Computed values

When silver thallium tin arsenide (AgTlSn2As4) (#82) (P = 3 GPa) is calculated with GGA-PBE, the average volume per atom is 27.9 A^3/atom.
We ran GGA-PBEsol on vanadium oxyphosphate (VPO5) (#15) and found that its average volume per atom is 11.4 A^3/atom. Experimentally, VPO5 (Pnma) has a volume of 11.87 Å³/atom (diffraction).
We ran PET-OMAD-S (machine-learned potential) on KLiH2S2 (P-4m2) (at 12 GPa) and found that its average volume per atom is 13.3 A^3/atom.
When calcium lutetium vanadium oxide (CaLuVO4) (#39) is calculated with PBE+U, the average volume per atom is 12.4 A^3/atom.
We ran GGA-PBEsol on sodium antimonite (NaSbO2) (#99) (remark: doubtful) and found that its average volume per atom is 14.9 A^3/atom.
We ran rigid-ion Morse (force field) on theta-aluminium oxide and found that its average volume per atom is 8.9 A^3/atom. Experiment gives Al2O3 (C2/m) a volume of 9.37 Å³/atom (diffraction).
When CrB-type vanadium monoboride is calculated with PET-OMAD-S (machine-learned potential), the average volume per atom is 8.9 A^3/atom. When VB (Cmcm) is measured, the volume is 9.43 Å³/atom (diffraction).
We ran PW91 on ZrTiC2 (P4/mmm) and found that its average volume per atom is 11.7 A^3/atom.
We ran PET-OMat-S (machine-learned potential) on PdAuAgPb intermetallic (#166) (P = 5 GPa) and found that its average volume per atom is 18.6 A^3/atom.
When rock-salt lithium bromide (#225) is calculated with PET-OMAD-S+D3(BJ) (machine-learned potential), the average volume per atom is 18.7 A^3/atom. In experiments on it, the volume is 20.81 Å³/atom (diffraction).
We ran PBE+U on lithium cobalt chromium oxide (Li2CoCrO4) (#74) and found that its average volume per atom is 8.6 A^3/atom.
When TiW intermetallic (#65) (-3% equibiaxial strain in (001)) is calculated with MACE-MPA-0 (machine-learned potential), the average volume per atom is 15.6 A^3/atom.
We ran GGA-PBEsol on L12 Pt3Sn (P = 8 GPa) and found that its average volume per atom is 15.7 A^3/atom. When Pt3Sn (Pm-3m) at ambient pressure is measured, the volume is 16.00 Å³/atom (diffraction).
We ran GGA-PBEsol on RuCo (Cm) (-3% uniaxial strain along [001]) and found that its average volume per atom is 11.6 A^3/atom.
When B1 cesium iodide is calculated with PBE+D3, the average volume per atom is 61.6 A^3/atom. Experiment gives CsI (Pm-3m) a volume of 47.62 Å³/atom (diffraction).
We ran PET-OMat-S (machine-learned potential) on copper silver chloride (Cu4AgCl5) (#71) and found that its average volume per atom is 18.0 A^3/atom.
When scandium iron germanide (ScFeGe) (#189) (+1% equibiaxial strain in (10-10)) is calculated with PET-OMat-S (machine-learned potential), the average volume per atom is 16.2 A^3/atom.
When gadolinium gallium oxide (GdGa3O6) (#8) is calculated with MACE-MPA-0+D3(BJ) (machine-learned potential), the average volume per atom is 12.3 A^3/atom.
When HgZn3S2Se2 (#8) is calculated with Stillinger-Weber (force field), the average volume per atom is 22.6 A^3/atom.
When tin silicide (SnSi9) (#119) is calculated with GGA-PBEsol, the average volume per atom is 21.3 A^3/atom.
We ran GGA-PBEsol on lead hafnium tin oxide (Pb3HfSn2O9) (#65) and found that its average volume per atom is 13.7 A^3/atom.
When hexagonal manganese(II) telluride (+1% [1-100] uniaxial strain) is calculated with GGA-PBE, the average volume per atom is 23.3 A^3/atom. When unstrained MnTe (P63/mmc) is measured, the volume is 24.89 Å³/atom (diffraction).
When zinc-blende cuprous chloride (#216) (+3% [110] uniaxial strain) is calculated with PET-OMAD-S+D3(BJ) (machine-learned potential), the average volume per atom is 17.9 A^3/atom. Experiment gives unstrained CuCl (F-43m) a volume of 19.90 Å³/atom (diffraction).
When SrZrPt4 (F-43m) (+0.75% biaxial strain in the (110) plane) is calculated with GGA-PBEsol, the average volume per atom is 18.3 A^3/atom.